DFT results

compound & space group & case & method & remark & result & measured \\
\hline
Mn3Pt4Ni & Cmmm & - & PBEsol & - & density of states within about 0.4 eV of the Fermi level 0.900 states/eV per atom; largest spin moment on one atom 3.468 μB & - \\
CsMnOSe & P4/nmm, no. 129 & - & HSE06 & not the ground state & largest spin moment on one atom 4.373 μB & - \\
HfZrO₄ & Cmmm, no. 65 & - & DD-RSH-CAM & - & calculated smallest direct gap 6.415 eV & - \\
Mg₃Lu₄Al & P4/mmm, no. 123 & constrained to the Mg₃Sc₄Al lattice & SCAN & - & density of states within about 0.2 eV of the Fermi level 0.746 states/eV per atom & - \\
FeCo₃Pd & P2₁/m, no. 11 & - & EAM (force field) & - & shear modulus (Hill average) 49.05 GPa; Young's modulus (Hill average) 134.0 GPa; Poisson's ratio (Hill average) 0.366; longitudinal speed of sound in a polycrystal 4.988 km/s; transverse speed of sound in a polycrystal 2.295 km/s; elastic Debye temperature 335.4 K & - \\
MgTi₂C & R3m, no. 160 & - & WC & - & calculated band gap 0.0 eV & - \\
BaTi₂InO₆ & Cm, no. 8 & - & HSE06 & - & largest spin moment on one atom 0.362 μB & - \\
Mn₅Co₆Si & Immm, no. 71 & - & PBEsol & - & net magnetic moment 1.7 μB per atom & - \\
Pb₂In₂S₃Po₂ & P3̄m1, no. 164 & - & rVV10 & - & volume 29 Å³ per atom & - \\
GeSi₆C₆Sn & R3m, no. 160 & - & SevenNet-0 (machine-learned potential) & - & bulk modulus 154 GPa & - \\
Mg₂Cd₂ZnS₅ & Imm2, no. 44 & - & vdW-DF-cx & - & hole mass (harmonic mean over directions) 0.515 m_e & - \\
SrCaNb2O6 & Pmn21 & - & PBEsol & - & volume 13 Å³ per atom & - \\
Ti2N2BrI & Pmm2 & on the lattice of Hf2N2BrI & HSE06+D3(BJ) & - & calculated smallest direct gap 0.802 eV & - \\
ScAl₄B₃N₈ & P3m1, no. 156 & - & rev-vdW-DF2 & - & density of states within about 0.4 eV of the Fermi level 0.268 states/eV per atom & - \\
Pb₂HFBr₂ & P4̄m2, no. 115 & - & MS2 & - & volume 22 Å³ per atom & - \\
SeBr₃ & Cm, no. 8 & constrained to the TeBr₃ lattice & rev-vdW-DF2 & doubtful & hole mass (harmonic mean over directions) 2.347 m_e & - \\
Na₂HgSnSe₄ & I4̄2m, no. 121 & - & LDA & - & formation energy -0.6 eV per atom & - \\
CaO₂ & Fm3̄m, no. 225 & - & MACE-MPA-0 (machine-learned potential) & - & formation energy -1.7 eV per atom & CaO2 (I4/mmm): formation enthalpy -157.5 kcal/mol \\
NaAg₂PS₄ & I4̄2m, no. 121 & - & LDA & doubtful: it includes the strain energy of another functional's geometry & formation energy -0.5 eV per atom & - \\
Pb3GeSe4 & Pm & P1 order & HSE06 & doubtful: it includes the strain energy of another functional's geometry & energy relative to the Pm order -0.055 meV/atom & - \\
GaSbO₄ & Pnc2, no. 30 & - & r2SCAN & - & calculated smallest direct gap 2.030 eV & - \\
MgS & R3m, no. 160 & - & r2SCAN & - & density 2.063 g/cm³; mean distance to the nearest neighbour 2.450 Å; lattice constant a 4.019 Å; lattice constant c 29.20 Å; mean distance from the Mg site to its 4 nearest neighbours 2.452 Å & MgS (cubic, Fm-3m): density 2.68 g/cm³ (298 K) \\
Ca₆SO₂Cl₆ & P3̄1m, no. 162 & - & r2SCAN+D3(BJ) & - & elastic constant C13 12.23 GPa; elastic constant C33 32.76 GPa; elastic constant C44 8.34 GPa; Poisson's ratio (Hill average) 0.281 & - \\
hexagonal Ge2Sb2Te5 & P-3m1 & +4.5% shear strain between [1-100] and [0001] & LDA+SOC & doubtful: the k-mesh, or the interpolation on it, may be too coarse & density of states within about 0.2 eV of the Fermi level 0.128 states/eV per atom & - \\
urea (CH₄N₂O) & - & P = 2 GPa & HISS & - & mean electron effective mass 0.80 electron masses & - \\
MgSe & R3̄m, no. 166 & - & vdW-DF-cx & - & volume 30 Å³ per atom & - \\
CdHgS₂ & Pna2₁, no. 33 & (001) plane strained biaxially by +1.5% & r2SCAN & - & hole mass (harmonic mean over directions) 0.228 m_e; energy relative to the unstrained cell 3.275 meV/atom; mean in-plane stress, positive in tension 1.356 GPa & - \\
C26H18Se2 & P-1 & at 4 GPa & MACE-MPA-0+D3(BJ) (machine-learned potential) & - & volume 9 Å³ per atom & C26H18Se2 (P-1) at ambient pressure: volume 11.06 Å³/atom (292 K, diffraction) \\
ZnIn₂Se₄ & P4̄2m, no. 111 & - & PBEsol+D3(BJ) & - & mean electron effective mass 0.12 electron masses & - \\
TaCoNi2Al4 & P4/mmm & - & r2SCAN & - & volume 13 Å³ per atom & - \\
MnB & I4₁/amd, no. 141 & - & AM05 & - & density of states within about 0.2 eV of the Fermi level 0.736 states/eV per atom; spin polarisation near the Fermi level 25.78 %; largest spin moment on one atom 1.803 μB & - \\
TaNb₂MoCo₈ & P3m1, no. 156 & P = 5 GPa & r2SCAN & doubtful & volume 13 Å³ per atom & - \\